MgZn6Te7 [R3m], neutral Zn vacancy (site 6 of 6), 42-atom cell by HSE06 (remark: doubtful) → calculated max. energy gap near E_F 1.785 eV
InGaZnO4 [R3m], Tl_Zn defect, 1 in 4 by SOGGA → calculated max. energy gap near E_F 0.775 eV, calculated HOMO-LUMO energy gap ΔE_HL 0.000 eV [experimental value: undoped InGaZnO4 (R-3m): band gap = 3.5 eV (single crystal)]
In4GaAl3N8 [Cm], neutral N vacancy (site 6 of 8), 32-atom cell by r2SCAN → calculated max. energy gap near E_F 1.568 eV, calculated HOMO-LUMO energy gap ΔE_HL 0.000 eV
cubic SrTiO3 [Pm-3m], Ca substituting for Sr, 1 in 8 by GW (G0W0 from PBE) (remark: doubtful: the cell's symmetry or starting geometry may have kept it from a lower structure) → calculated max. energy gap near E_F 2.864 eV, calculated HOMO-LUMO energy gap ΔE_HL 2.864 eV [experimental value: undoped SrTiO3 (Pm-3m): band gap = 3.2 eV (298 K)]
GaAl5As3Sb3 [Pm], neutral Sb-on-Ga antisite, 48-atom cell by HSE06 → calculated max. energy gap near E_F 0.464 eV, calculated HOMO-LUMO energy gap ΔE_HL 0.404 eV
Cd2ZnSSe2 [Pm], Zn_i⁰ defect, 48-atom cell by B3PW91 → calculated max. energy gap near E_F 1.423 eV, calculated HOMO-LUMO energy gap ΔE_HL 1.423 eV
Hf3ZrSSe7 [P3m1], Te_Se defect (site 7 of 7), 1 in 21 by M11 → calculated max. energy gap near E_F 5.751 eV, calculated HOMO-LUMO energy gap ΔE_HL 5.751 eV
stannite-type Cu2CdSnSe4, Cr_Sn defect, 1 in 4 by HSE06 → calculated max. energy gap near E_F 0.449 eV, calculated HOMO-LUMO energy gap ΔE_HL 0.449 eV, total spin moment per cell 2 μB, largest local magnetic moment (spin contribution) 2.953 μB [experimental value: undoped Cu2CdSnSe4 (I-42m): band gap = 0.98 eV]
TaN [I41md] by SCAN → calculated max. energy gap near E_F 0.696 eV, calculated HOMO-LUMO energy gap ΔE_HL 0.696 eV [experimental value: TaN (ε, hexagonal B35): band gap = 0 eV (a metal, no gap)]
WMoSe4 [R3m], I_Se defect (site 4 of 4), 1 in 16 by r2SCAN → calculated max. energy gap near E_F 0.712 eV, calculated HOMO-LUMO energy gap ΔE_HL 0.000 eV [experimental value: Mo0.5W0.5Se2 (monolayer, P63/mmc): optical gap = 1.65 eV (monolayer, 12 K, photoluminescence)]
CdZn5SSe5 [P3m1], Va_Se⁰ defect (site 5 of 5), 36-atom cell by HSE06 → calculated max. energy gap near E_F 2.150 eV, calculated HOMO-LUMO energy gap ΔE_HL 2.150 eV
InAl5Sb6 [Pm] by r2SCAN → calculated max. energy gap near E_F 1.369 eV, calculated HOMO-LUMO energy gap ΔE_HL 1.369 eV
Cd2HgSTe2 [I-4m2], Sb_S defect, 1 in 5 by HSE06 → calculated max. energy gap near E_F 0.256 eV, calculated HOMO-LUMO energy gap ΔE_HL 0.256 eV, total spin moment per cell 1 μB, largest local magnetic moment (spin contribution) 0.356 μB
InGa4N5 [Imm2] by LDA → calculated max. energy gap near E_F 0.996 eV, calculated HOMO-LUMO energy gap ΔE_HL 0.996 eV [experimental value: InGa4N5 (alloy, P63mc): band gap = 2.58 eV (film, 51 nm, band-edge photoluminescence peak)]
CdInAlSe4 [I-4] by GAM → calculated max. energy gap near E_F 1.570 eV, calculated HOMO-LUMO energy gap ΔE_HL 1.570 eV
HgZn2S3 [Pmm2], Va_S⁰ defect (site 3 of 4), 48-atom cell by r2SCAN → calculated max. energy gap near E_F 1.781 eV, calculated HOMO-LUMO energy gap ΔE_HL 1.781 eV
Al5As2Sb3 [Cm], Va_Al⁰ defect (site 2 of 5), 70-atom cell by BLYP → calculated max. energy gap near E_F 1.278 eV, calculated HOMO-LUMO energy gap ΔE_HL 0.000 eV
Y6ScInN8 [P2/m], La_Y defect (site 1 of 4), 1 in 12 by LDA → calculated max. energy gap near E_F 0.387 eV, calculated HOMO-LUMO energy gap ΔE_HL 0.387 eV
NiCN2 [Cmcm] by r2SCAN → calculated max. energy gap near E_F 1.500 eV, calculated HOMO-LUMO energy gap ΔE_HL 1.500 eV
AgC4N3 [Ima2], In_Ag defect, 1 in 4 by rVV10 → calculated max. energy gap near E_F 2.745 eV, calculated HOMO-LUMO energy gap ΔE_HL 2.745 eV
rhombohedral BiAlO3 [R3c], Na substituting for Bi, 1 in 8 by PBEsol → calculated max. energy gap near E_F 3.140 eV, calculated HOMO-LUMO energy gap ΔE_HL 0.000 eV
Sr3Ta2O8 [R-3m], Va_O⁰ defect (2-fold site), 52-atom cell by r2SCAN0 (remark: doubtful) → calculated max. energy gap near E_F 3.962 eV
CaAl2O4 [P21/m], C substituting for O (site 3 of 4), 6.25% C by HSE06 → calculated max. energy gap near E_F 2.499 eV, calculated HOMO-LUMO energy gap ΔE_HL 2.499 eV, total spin moment per cell 2 μB, largest local magnetic moment (spin contribution) 1.081 μB
Zn3N2 [Ia-3], As_N defect (site 2 of 2), 1 in 16 by HISS → calculated max. energy gap near E_F 1.269 eV, calculated HOMO-LUMO energy gap ΔE_HL 1.269 eV [experimental value: Zn3N2 (Ia-3): optical gap = 1.28 eV (film, optical transmission)]